Simulation summary

At the DFT-r2SCAN level, MgSe (P4$_{2}$/mnm) (under biaxial strain of +1.6% in the (100) plane, other dimensions fixed) (remark: without LO-TO splitting) shows an ω$_{max}$(Γ) of 304 cm^-1.

According to DFT-PBEsol, rock-salt TiC (Fm-3m) has a mean atomic volume of 9.9 Å³ per atom. In the lab, it shows a volume of 10.13 Å³/atom (diffraction).

According to PET-MAD-S 1.6 (machine-learned potential), Y$_{4}$Sc$_{2}$C$_{3}$ (C2/m) has a mean atomic volume of 21.7 Å³ per atom.

At the BEEF-vdW level, CoPd$_{2}$Al$_{3}$ (P4/mmm) shows a density of electronic states g(E) within roughly 0.4 eV on either side of the Fermi level of 0.410 states/eV per atom, a spin polarisation in the vicinity of the Fermi level of 7.52 % and a maximum local spin moment of 0.518 μB.

According to DFT-r2SCAN, Li$_{3}$Ga (Fm-3m) (remark: doubtful: two programs disagree under PBEsol) has a dimensionless electron–phonon coupling λ$_{el}$-ph of 0.625.

According to TASK, AgAlSTe (I212121) has a m$_{h}$* (harmonic average over directions) of 0.578 mₑ.

According to DFT-PBEsol, HfMoN2 (Pmma) (remark: without LO-TO splitting) has an ω$_{max}$(Γ) of 676 cm^-1.

At the DFT-PBEsol level, tetragonal Mn3Ge (I4/mmm) (remark: not the ground state) shows a mean atomic volume of 11.5 Å³ per atom.